Simulation summary

With r2SCAN meta-GGA, we obtain for Cl substituting for S in TaMoS2Se2 [P-6m2] (1 in 8) (remark: doubtful: it includes the strain energy of another functional's geometry) an energy of substitution of -0.68 eV.
Calculations on the (110) surface of Sc3InN4 [P4/mmm] (11.3 Å film) with PET-OMat-S (machine-learned potential) yield a surface formation energy of 0.99 J m-2.
With SevenNet-0 (machine-learned potential), we obtain for the (010) facet of MnCoBaGe₂ [Fdd2, #43] (8.0 Å slab) a surface formation energy of 0.84 J m-2.
With DFT (PBE), we obtain for IrCoMo₆ [Pm3̄, #200] a cell parameter a of 4.944 Å, a crystal density of 11.36 g/cm³, a mean nearest-neighbour (NN) spacing of 2.517 Å and an average distance from Mo to its 14 nearest neighbors of 2.873 Å.
With DFT-LDA, we obtain for the (110) facet of B2 AlRu [Pm3̄m, #221] (10.5 Å slab) a D(E) averaged from about 0.2 eV below to about 0.2 eV above EF of 0.906 states/eV per atom.
Calculations on In2GaB2AlAs6 [Cm] with DFT (PBEsol) yield an average distance from Ga to its 4 nearest neighbors of 2.474 Å and an average distance from B to its 4 nearest neighbors of 2.150 Å.
Calculations on the (010) facet of monoclinic NaOH [P2₁/m, #11] (6.7 Å slab) with HSE06@PBE yield an E_vac − E_VBM of 5.54 eV.
Calculations on Br replacing Se (Br_Se) in PtSeTe [P3m1, #156] (on 1 of 9 sublattice sites) with PBE+D3(BJ) yield a cell parameter a of 3.929 Å, a lattice parameter c of 4.953 Å, a doped-site bond distance d_avg, averaged over the 3 nearest neighbours of 2.724 Å and a relative change in mean atomic volume of 1.378 %.
With HSE06@PBE, we obtain for the (100) facet of Li₂GeO₃ [Cmc2₁, #36] (4.8 Å slab) a theoretical band-gap energy of 5.48 eV. In experiments on bulk Li2GeO3 (Cmc21), the optical gap is 6.0 eV.
Calculations on the (001) facet of MoW₂Si₆ [C222, #21] (13.3 Å slab) with PET-OMat-S (machine-learned potential) yield a surface formation energy of 1.64 J m-2.
Calculations on a sheet of PdSeO3 [P21/m] (1 layer) with rev-vdW-DF2 yield a theoretical band-gap energy of 1.05 eV. When PdSeO3 (P21/m) is measured, the optical gap is 2.71 eV (nanostructure, 2 layers, UV-vis absorption).
With DFT (PBEsol), we obtain for the (10-10) surface of CoAg [P63/mmc] (9.2 Å film) a mean nearest-neighbour (NN) spacing of 2.488 Å, a geometric slab thickness excluding atomic radii of 7.361 Å and a shortest interatomic distance d_min of 2.307 Å.
Calculations on ordered Sn₀.₇₅Ge₀.₂₅ [P4̄m2, #115] with DFT (PBEsol) (remark: doubtful: it includes the strain energy of another functional's geometry) yield a mixing energy relative to Ge and Sn in the Fd3̄m structure of 34.58 meV atom⁻¹.
With DFT (PBEsol), we obtain for the (0001) facet of Fe₂O₃ [R3̄c, #167] (8.9 Å slab) an E_vac − EF of 3.80 eV. Measurements on it find a work function of 5.4 eV (α, single crystal, (0001) face, polished and annealed).
Calculations on vysotskite (PdS) [P42/m] with DFT (PBE) yield a cell parameter a of 6.521 Å and a lattice parameter c of 6.678 Å. In the lab, it shows a = 6.443, c = 6.623 Å (tetragonal).
With DFT (PBEsol), we obtain for a neutral O vacancy (V_O) (site 2 of 2) in layered MnLi₂O₃ (36 atoms per supercell) a net spin magnetization integrated over the cell of 0.000 μ_B and a maximum atom-resolved spin moment of 2.691 μ_B.